| Formula | Space group | System | expt. | Theory | Remark | Result |
|---|---|---|---|---|---|---|
| 2H-molybdenum(IV) sulfide | No. 194 | Cl<sub>S</sub> center, doped at 1 in 16, biaxially strained by +1.5% in the (0001) plane | - | PBE+D2 | doubtful: it includes the strain energy of another functional's geometry | substitution energy 1.15 eV |
| wurtzite aluminium phosphide | No. 186 | V<sub>Al</sub><sup>0</sup> center, 36-atom host supercell, Al-rich regime | - | DFT-r2SCAN | doubtful: it includes the strain energy of another functional's geometry | E<sub>form</sub> 5.51 eV |
| ZnCd<sub>2</sub>S<sub>3</sub> | No. 156 | - | - | DFT-PBE | - | cell parameter a 4.063 angstrom; unit-cell parameter c 10.04 angstrom |
| LaB<sub>2</sub>O<sub>4</sub>Br | No. 2 | - | - | DFT-PBEsol | - | mean atomic volume 13.8 Å³ per atom |
| ordered Hf<sub>0.5</sub>Zr<sub>0.5</sub>MoS<sub>4</sub> | No. 6 | - | - | DFT (LDA) | doubtful: it includes the strain energy of another functional's geometry | ΔE<sub>mix</sub> vs. R3m ZrMoS<sub>4</sub> and R3m HfMoS<sub>4</sub> -0.086 meV per atom |
| cubic Laves phase Ir<sub>2</sub>Y | - | Ir<sub>Y</sub><sup>0</sup> center, 24-atom host supercell, Ir-rich regime | - | PET-OMAD-S (machine-learned potential) | - | E<sub>form</sub> 1.23 eV |
| ordered Cs<sub>0.5</sub>Rb<sub>0.5</sub>H(11-20) slab | No. 166 | 6.6 Å thick layer | - | PW91 | - | calculated band-gap energy 1.82 eV |
| BiHg<sub>2</sub>K<sub>2</sub>Sb | No. 187 | Bi<sub>Sb</sub><sup>0</sup> center, simulation box of 24 atoms | - | DFT-PBEsol | - | average displacement of first-nearest-neighbor atoms away from the defect site 0.056 angstrom; max. displacement of host atoms 0.056 angstrom |
| wurtzite AlAs | P63mc | (11-20) surface, 12.0 Å film | AlAs (F-43m): electron affinity = 3.5 eV (approximate value) | DFT-HSE06 | - | EA 3.63 eV |
| cubic perovskite europium titanium oxide | - | - | volume = 11.91 Å³/atom (diffraction) | DFT-PBEsol | - | mean atomic volume 11.7 Å³ per atom |
| ordered Na<sub>0.25</sub>Li<sub>0.75</sub>NbO<sub>3</sub> | No. 146 | - | - | SevenNet-l3i5 (machine-learned potential) | - | G<sub>H</sub> 37.73 GPa; aggregate Young's modulus Y (VRH) 99.76 GPa; highest phonon frequency at q = 0 for the cell used in the calculation 865.3 cm^-1; ΔE<sub>mix</sub> vs. R3c LiNbO<sub>3</sub> and R3c NaNbO<sub>3</sub> 11.33 meV per atom; ν<sub>VRH</sub> 0.322; longitudinal sound velocity v<sub>l</sub> (polycrystalline) 5.740 km/s |
| SrFCl(11-20) slab | No. 194 | 4.1 Å thick layer | - | SevenNet-0 (machine-learned potential) | - | specific surface energy 0.40 J/m² |
| MoGeC<sub>2</sub> | No. 156 | - | - | DFT-PBEsol | - | electronic DOS in a window of about ±0.2 eV centered on the Fermi energy 0.422 states/eV per atom |
| Al<sub>2</sub>Cu<sub>3</sub>Ni<sub>3</sub>(11-20) slab | No. 166 | 8.1 Å thick layer | - | DFT-PBE | - | E<sub>vac</sub> − E<sub>F</sub> 4.82 eV |
| Pd6Si2Ge | P3 | - | - | DFT (LDA) | - | electronic DOS in a window of about ±0.4 eV centered on the Fermi energy 0.211 states/eV per atom |
| ordered In<sub>0.5</sub>Ga<sub>0.25</sub>Al<sub>0.25</sub>Sb<sub>0.5</sub>As<sub>0.5</sub> | No. 25 | - | - | HSE03 | doubtful: it includes the strain energy of another functional's geometry | ΔE<sub>mix</sub> vs. Pmm2 In<sub>2</sub>GaAlSb<sub>4</sub> and Pmm2 In<sub>2</sub>GaAlAs<sub>4</sub> 28.84 meV per atom |
| ordered Mg<sub>0.5</sub>Zn<sub>0.5</sub>F<sub>2</sub>(100) slab | No. 113 | 9.5 Å thick layer | - | HSE06@PBE | - | EA 4.02 eV |
| AuBr | P42/ncm | sheet, 5 layers | - | PBE+D3 | - | calculated smallest direct gap 1.598 eV |
| ordered CaSi<sub>1.25</sub>Ge<sub>0.75</sub> | No. 160 | - | - | DFT-r2SCAN | - | electronic DOS in a window of about ±0.4 eV centered on the Fermi energy 0.228 states/eV per atom; ΔE<sub>mix</sub> vs. R-3m CaSi<sub>2</sub> and R-3m CaGe<sub>2</sub> 8.957 meV per atom |
| FePt2Ni3 | P4/mmm | Ag substituting for Pt, 12.5% Ag | - | DFT-PBEsol | - | cell parameter a 2.638 angstrom; unit-cell parameter c 10.59 angstrom; ⟨d<sub>NN</sub>⟩ (dopant site, 12-fold coordination) 2.650 angstrom; ΔV<sub>atom</sub>/V<sub>atom</sub> 0.305 % |
| Pt<sub>2</sub>AlTh | No. 63 | - | - | MACE-MPA-0 (machine-learned potential) | - | mean atomic volume 20.3 Å³ per atom |
| cuprite dicopper oxide(111) slab | - | 7.3 Å thick layer | - | DFT-PBEsol | - | specific surface energy 0.92 J/m² |
| ordered Ga<sub>0.5</sub>Al<sub>0.5</sub>As(11-20) slab | No. 160 | 6.0 Å thick layer | - | SevenNet-l3i5 (machine-learned potential) | - | specific surface energy 0.64 J/m² |
| AuRbO<sub>2</sub> | No. 63 | - | - | SevenNet-l3i5+D3(BJ) (machine-learned potential) | doubtful: it relaxed to a cell whose proportions differ from the given one's by over 8% | ΔH<sub>f</sub> -0.79 eV per atom |
| ScGaAlN3 | Imm2 | (010) surface, 8.7 Å film | - | RPBE | - | EA 2.31 eV |
| chromium monoboride(001) slab | No. 63 | 14.5 Å thick layer | - | DFT-PBEsol | doubtful: differences from other cells or methods may come from unequal k-meshes, smearings or other settings | largest atomic spin magnetic moment 1.093 μB |
| copper(II) oxide(10-10) slab | No. 186 | 10.6 Å thick layer | - | MACE-MPA-0 (machine-learned potential) | - | specific surface energy 0.49 J/m² |
| NiPdSi<sub>2</sub>(010) slab | No. 26 | 5.8 Å thick layer | - | DFT-PBE | - | E<sub>vac</sub> − E<sub>F</sub> 4.33 eV |
| Zr2WMoS8 | P3m1 | neutral S vacancy (site 4 of 8), 36-atom cell | - | PBE+D3(BJ) | - | average displacement of first-nearest-neighbor atoms away from the defect site 0.032 angstrom; max. displacement of host atoms 0.253 angstrom |
| ordered Ga<sub>0.25</sub>Al<sub>0.75</sub>N | No. 111 | Pb<sub>Ga</sub> center, doped at 1 in 4, biaxially strained by -3% in the (001) plane | Ga0.25Al0.75N (alloy, P63mc): band gap = 5.2 eV (film, doped, 295 K, photoluminescence) | DFT-PBEsol | - | calculated largest spacing between adjacent energy levels near the Fermi level 1.946 eV; calculated gap between the highest occupied and lowest unoccupied levels 0.000 eV |
| MoNbSSe<sub>3</sub> | No. 156 | Cl<sub>S</sub> center (next to 3 Nb), 1 out of 6 | - | r²SCAN+D3(BJ) | - | cell parameter a 3.343 angstrom; unit-cell parameter c 25.53 angstrom; ⟨d<sub>NN</sub>⟩ (dopant site, 3-fold coordination) 2.545 angstrom; ΔV<sub>atom</sub>/V<sub>atom</sub> 0.014 % |
| magnesium tin nitride(11-20) slab | No. 160 | 6.7 Å thick layer | - | DFT (LDA) | - | specific surface energy 1.59 J/m² |